Formula & Symmetry & Functional & Average volume per atom [Å³/atom] & observed \\
\hline
Ru$_3$NiAs$_4$ & Pm & DFT (r2SCAN) & 15 & - \\
In$_3$Tl$_4$NaBr$_8$ & R$\bar{3}$m & r2SCAN+rVV10 & 35 & - \\
Al$_{12}$NiMn & Amm2 & DFT (r2SCAN) & 15 & - \\
GaCo$_3$ & Pmmn & DFT (r2SCAN) & 11 & - \\
In$_2$Au$_6$Ca & C2/m & DFT (r2SCAN) & 20 & - \\
GaAg$_2$Ca & R$\bar{3}$m & DFT (r2SCAN) & 22 & - \\
Ag$_5$PTe$_6$ & C2/m & r2SCAN+rVV10 & 24 & - \\
Au$_4$BaSb$_4$ & P4$_2$/n & r2SCAN+rVV10 & 27 & - \\
Co$_4$Ti$_3$Zr$_2$ & P2$_1$/c & DFT (r2SCAN) & 15 & - \\
ZrInRbF$_6$ & P$\bar{3}$1c & DFT (r2SCAN) & 18 & - \\
Ra(OH)At·4H$_2$O & P$\bar{1}$ & r2SCAN+rVV10 & 13 & - \\
Bi$_2$Pd$_4$Ba$_3$Sb$_2$ & P$\bar{3}$m1 & r2SCAN+rVV10 & 29 & - \\
Pt$_2$RuLa$_4$ & Pbam & DFT (r2SCAN) & 29 & - \\
Mo$_2$ErSbO$_9$ & C2/c & DFT (r2SCAN) & 15 & - \\
Cu$_2$Pd$_3$La$_2$ & Cmcm & DFT (r2SCAN) & 20 & - \\
Cs3HgCl5 & Pnma & r2SCAN+rVV10 & 35 & - \\
La2Mn3Sn5 & Ibam & DFT (r2SCAN) & 24 & - \\
LaRaLiS$_3$ & Pnma & r2SCAN+rVV10 & 27 & - \\
Cu$_2$Pt$_3$Pd$_4$ & C2/m & DFT (r2SCAN) & 14 & - \\
C15H24CrN3 & R3 & r2SCAN+rVV10 & 9 & volume 9.09 Å³/atom (293 K, diffraction) \\
NiVZr$_2$ & P4/mmm & DFT (r2SCAN) & 18 & - \\
NpTl$_4$O$_5$ & I4/m & r2SCAN+U & 19 & - \\
Fe (elemental iron) & Fd$\bar{3}$m & DFT (r2SCAN) & 12 & Fe (Im-3m): volume 11.84 Å³/atom (diffraction) \\
BaYAuTe3 & C2/m & r2SCAN+rVV10 & 33 & - \\
FeV$_6$Ge & Pm$\bar{3}$ & DFT (r2SCAN) & 13 & - \\
Pd$_9$V$_2$Ti & P4/mmm & DFT (r2SCAN) & 15 & - \\
CuRh$_2$Hf$_3$ & P4/mmm & DFT (r2SCAN) & 17 & - \\
ZrY$_3$Li$_3$Te$_8$ & R$\bar{3}$m & r2SCAN+rVV10 & 30 & - \\
CsTlPbBr6 & P312 & r2SCAN+rVV10 & 41 & - \\
Pt$_6$PdCa$_3$B$_2$ & R$\bar{3}$m & DFT (r2SCAN) & 16 & - \\
Y2RhCu3 & Fmmm & DFT (r2SCAN) & 18 & - \\
Pt$_8$PdCaSr$_2$ & R$\bar{3}$m & DFT (r2SCAN) & 19 & - \\